Calculated properties

Task: estimate the r²SCAN+rVV10 result for Am2RbCl6 (P-31m).
Answer: cell volume per atom 34.1 Å^3/atom

Q: What does r²SCAN+rVV10 give for Dy2PrCs3S6 (C2/m)?
A: The cell volume per atom is 29.5 Å^3/atom.

Q: What does r²SCAN give for PaCrPdO6 (P-31c)?
A: The cell volume per atom is 11.6 Å^3/atom.

Q: What does r²SCAN give for Pd4VTi (Pmmm)?
A: The cell volume per atom is 14.8 Å^3/atom.

Task: estimate the r²SCAN+U+rVV10 result for Mo2TlO2Cl7 (P-1).
Answer: cell volume per atom 23.6 Å^3/atom

Task: estimate the r²SCAN result for CuRhSrSb2 (P4/nmm).
Answer: cell volume per atom 22.4 Å^3/atom

Task: estimate the r²SCAN+rVV10 result for Zr2AtCl5 (Amm2).
Answer: cell volume per atom 29.8 Å^3/atom

Q: What does r²SCAN give for Cu6Pd12Ta (R-3)?
A: The cell volume per atom is 14.0 Å^3/atom.

Q: What does r²SCAN give for VSrGe3 (P63/mmc)?
A: The cell volume per atom is 19.7 Å^3/atom.

Task: estimate the r²SCAN result for RhCo2Ti3 (P4/mmm).
Answer: cell volume per atom 13.8 Å^3/atom

Q: What does r²SCAN+rVV10 give for PtRb2S2 (Cmc21)?
A: The cell volume per atom is 26.6 Å^3/atom.
In experiments on PtRb2S2 (Immm), the volume is 26.33 Å³/atom (diffraction).

Q: What does r²SCAN give for Sn3GaIr2Sr2 (Cm)?
A: The cell volume per atom is 23.7 Å^3/atom.

Q: What does r²SCAN give for Al5NiY3 (P-62m)?
A: The cell volume per atom is 20.0 Å^3/atom.

Q: What does r²SCAN give for Al8Ni4Mg (I4/mmm)?
A: The cell volume per atom is 13.8 Å^3/atom.

Task: estimate the r²SCAN result for Fe2MnCr (P4mm).
Answer: cell volume per atom 12.4 Å^3/atom

Task: estimate the r²SCAN+rVV10 result for NpHBr2 (P63/mmc).
Answer: cell volume per atom 23.7 Å^3/atom

Q: What does r²SCAN give for Ga3Ru4Nb (Pmmm)?
A: The cell volume per atom is 14.1 Å^3/atom.

Q: What does r²SCAN give for Zn8AgPt4 (Pmm2)?
A: The cell volume per atom is 14.9 Å^3/atom.

Task: estimate the r²SCAN result for TaCrP (P4/nmm).
Answer: cell volume per atom 13.5 Å^3/atom

Q: What does r²SCAN give for Sc8Te (I4/mmm)?
A: The cell volume per atom is 24.1 Å^3/atom.

Task: estimate the r²SCAN+rVV10 result for Bi4Pt3PdSr2 (P-4m2).
Answer: cell volume per atom 25.3 Å^3/atom

Task: estimate the r²SCAN result for CdNi4Li (F-43m).
Answer: cell volume per atom 12.6 Å^3/atom

Q: What does r²SCAN+rVV10 give for NiTe5 (Cmmm)?
A: The cell volume per atom is 29.4 Å^3/atom.

Q: What does r²SCAN+rVV10 give for Fr4AuCl3 (Cmmm)?
A: The cell volume per atom is 44.9 Å^3/atom.